DFT results

At the rVV10 level, Sn2WS2Se4 (#156) shows a formation enthalpy of -0.27 eV atom⁻¹.

As measured, unstrained GaAs (F-43m) has a band gap of 1.43 eV (bulk). At the LDA level, zincblende gallium monoarsenide (uniaxial strain ∥ [111]: +1.2%) shows a calculated band gap E_g of 0.36 eV.

According to LAK, Bi2Ba3O5Se (#123) has a hole conductivity effective mass (directional harmonic mean) of 0.204 m0.

At the PET-MAD-S 1.6+D3(BJ) (machine-learned potential) level, ordered In0.25Al0.75P (#160) shows a volume of 21.5 Å3/atom.

According to r2SCAN+D3(BJ), LiAgTeBr6 (R3) (remark: doubtful) has a m_e* of 2.97 m0.

At the MACE-MPA-0+D3(BJ) (machine-learned potential) level, Zn4Cd3Se7 (#160) ((0001) biaxial strain, ε = +1%) shows a lowest optical phonon frequency at Γ (imaginary shown as negative) of 18.23 cm⁻¹.

At the PBEsol level, Ga2Pt2SrBa (#164) shows a formation enthalpy of -0.76 eV atom⁻¹.

At the HISS level, Rb4I3BrF4 (Amm2) shows a hole conductivity effective mass (directional harmonic mean) of 1.222 m0, a VRH shear modulus G of 5.14 GPa, a Hill Young's modulus E_H of 13.99 GPa, a maximum phonon frequency at Γ (simulation cell) of 262.9 cm⁻¹, a formation energy referenced to the I4/mmm phases of RbBrF and RbIF of -8.428 meV per atom and an isotropic Poisson ratio (VRH) of 0.362.

According to PET-OMAD-S (machine-learned potential), Cu4Cd4S7Se (#156) has a lowest optical phonon frequency at Γ (imaginary shown as negative) of 16.36 cm⁻¹.

At the PBEsol level, Zn4Cd2S5Se (#160) shows a formation enthalpy of -0.72 eV atom⁻¹.

At the PBEsol level, Pt2MnMg (#47) (uniaxial strain ∥ [110]: +2.25%) shows a volume of 14.8 Å3/atom.

In experiments on PtTe (R-3m), the highest zone-centre phonon is 185.1 cm⁻¹ (film, Raman). At the r2SCAN+rVV10 level, PtTe (#166) (remark: without LO-TO splitting) shows a highest phonon wavenumber at q = 0 (without LO–TO splitting) of 179 cm⁻¹.

According to PET-OMat-S (machine-learned potential), V5Nb (#65) has a lowest optical phonon frequency at Γ (imaginary shown as negative) of 120.5 cm⁻¹.

At the PBEsol level, Ti3In2 (R-3m) shows a bulk elastic modulus of 109 GPa.

According to LDA, Sc2TiNbGe2 (P-4m2) has a volume of 17.7 Å3/atom.

At the r2SCAN level, GaAlY6Se4 (#12) (+1.5% biaxial strain in (001), no Poisson relaxation) shows an average nearest-neighbour interatomic distance of 2.930 Å, a shortest Al nearest-neighbour distance of 2.955 Å and a maximum first-shell Al–neighbour separation r_max of 2.992 Å.

According to N12, ordered InP0.75Sb0.25 (#121) has a formation enthalpy of -0.12 eV atom⁻¹.

According to r2SCAN, cubic ZrO2 (Fm-3m) has an energy relative to the P21/c phase of 56.15 meV per atom.

According to MS-B86bl, AlBaSiN3 (#4) has a formation enthalpy of -1.11 eV atom⁻¹.

According to PBEsol, Au2Pt2Mo (#164) (uniaxial strain ∥ [1-100]: -1%) (remark: without LO-TO splitting) has a highest phonon wavenumber at q = 0 (without LO–TO splitting) of 230 cm⁻¹.

At the r2SCAN+rVV10 level, In2GeF4 (#139) shows a lowest optical phonon frequency at Γ (imaginary shown as negative) of -157.7 cm⁻¹.

According to HSE12s+SOC, Ta2Ru3Al (P4/mmm) has a volume of 14.7 Å3/atom.

At the PBEsol level, Ta2RhAl3 (P63/mmc) shows a room-temperature resistivity of 44.7 μΩ·cm.

At the HISS level, AgSrBa (#107) shows a calculated band gap E_g of 0.00 eV.

According to MS-B86bl, CsDyS2 (P63/mmc) has a DOS within ~0.2 eV of E_F of 1.111 states/eV per atom, an electron spin polarization in an energy window around E_F of -99.70 % and a maximum site-projected spin moment of 4.702 Bohr magnetons.

At the PBEsol level, GaBAs2 (P-4m2) (at 6 GPa) shows a volume of 16.9 Å3/atom.

At the r2SCAN+D3(BJ) level, CaGeIn4Se8 (#160) (fixed CaGeIn4S8 cell) (remark: doubtful: a control may not isolate what it is meant to, or may not be quite as described) shows a DOS within ~0.4 eV of E_F of 0.136 states/eV per atom.

At the HSE12s level, ZrCu2As2 (#164) shows a DOS within ~0.2 eV of E_F of 0.108 states/eV per atom.

At the PBEsol level, TaIrAuNi (I-4m2) (remark: without LO-TO splitting) shows a highest phonon wavenumber at q = 0 (without LO–TO splitting) of 194 cm⁻¹.

According to r2SCAN, Al4InNAs4 (#160) (remark: without LO-TO splitting) has a highest phonon wavenumber at q = 0 (without LO–TO splitting) of 703 cm⁻¹.

According to rVV10, Bi3AsTe6 (#160) (remark: doubtful: the gap is so narrow that the bands may be crossed or inverted) has a calculated band gap E_g of 0.14 eV.

At the r2SCAN+SOC level, YCu3Ge (P4mm) (on the lattice of YPt3Ge) shows a DOS within ~0.2 eV of E_F of 0.563 states/eV per atom.